With r²SCAN+D4, we obtain for alpha-titanium nitride iodide an average volume per atom of 21.1 Å3/atom. When TiNI (Pmmn) is measured, the volume is 20.68 Å³/atom (diffraction).
Calculations on Ca3Pb (space group Pm-3m, #221) with r²SCAN+rVV10 yield a calculated density of 4.32 g/cc, an energy relative to competing phases of 47 meV/atom, an E_coh of 2.93 eV per atom and an electronic DOS g(EF) of 0.08 per eV per atom.
With r²SCAN+rVV10, from the Fermi surface, we obtain for La2MgGe2 (space group P4/mbm, #127) a ⟨ωp⟩ of 2.24 eV.
Calculations on A15 Zr3Sn with DFT (PBEsol) yield a net spin moment of 0.00 μ_B/atom.
With at 1064 nm, r²SCAN carried to HSE06's gap by Miller's rule, we obtain for KNaAgPS4 (space group I-4, #82) (wavelength: 1064) an effective nonlinear coefficient d_eff at 1064 nm in the optimum phase-matching direction of 0.00 pm/V, a d_eff²/n³ for phase-matched SHG at 1064 nm of 0.00 pm²/V², a powder SHG coefficient at 1064 nm of 8.13 pm/V and a largest second-harmonic d coefficient for all-parallel polarisations at a fundamental wavelength of 1064 nm of 11.11 pm/V.
Calculations on WOSBr6 (space group C2, #5) with r²SCAN+rVV10 yield a calculated density of 4.69 g/cc, an energy relative to competing phases of 49 meV/atom and an E_coh of 3.21 eV per atom.
With r²SCAN+rVV10, we obtain for Ca2AuN (space group Cmcm) an average volume per atom of 19.4 Å3/atom. As measured, it has a volume of 19.89 Å³/atom (diffraction).
Calculations on NiSi3P4 (space group P-43m, #215) with r²SCAN+rVV10 yield a calculated density of 3.22 g/cc, an energy relative to competing phases of 17 meV/atom and an E_coh of 4.48 eV per atom.
Calculations on AcAgBi2 (space group I4/mmm, #139) with r2SCAN meta-GGA yield a net spin moment of 0.00 μ_B/atom.
Calculations on Sr6HgRe12O48 (space group P422, #89) (gap: HSE06, wavelength: 420, thickness: 500) with r²SCAN with independent particles and HSE06's gap yield a variation of the optical absorption onset with polarisation of 0.05 eV, an abs. coeff. (420 nm) of 0.00 per μm, a photovoltaic efficiency limit for an absorber thickness of 500 nm of 0.3 %, a high-frequency dielectric constant ε∞ in the independent-particle approximation of 3.32 and an Abbe number Vd of 24.0.
With r2SCAN meta-GGA, we obtain for CeRu2P2 (space group I4/mmm, #139) an average volume per atom of 16.1 Å3/atom.
Calculations on LiSmS2 (space group R-3m, #166) with DD-RSH-CAM (remark: 4f levels left out) yield a calculated DD-RSH-CAM minimum direct gap minus fundamental gap of 1.01 eV.
Calculations on LiCaFeAs2 (space group P2/m) with r2SCAN meta-GGA yield a hole effective mass in the heaviest direction of 5.86 m₀, a vertical energy spacing from the valence band edge to the next band below of 0.22 eV, a minimum energy separation to the next conduction band for states near the CBM of 0.08 eV, a smallest separation ΔE_min to the next band for near-edge hole states of 0.14 eV, an abs(Ec↑ − Ec↓) of 0.00 eV and an energy separation between the VBM and the opposite-spin valence band edge of 0.00 eV.
Calculations on Na7Sn2I11 (space group C2/m) with r2SCAN meta-GGA yield a net spin moment of 0.00 μ_B/atom.
Calculations on strontium tetrafluoroborate (space group I4/m, #87) with HSE06, on the structure from r²SCAN+rVV10, of the electrons alone, at long wavelengths yield an index of refraction calculated with HSE06 of 1.298 and a Δn (HSE06) of 0.001.
With HSE06 hybrid DFT, we obtain for LiVN2 (space group I-42d) a calculated Eg (direct) of 2.74 eV and a calculated density of 3.21 g/cc.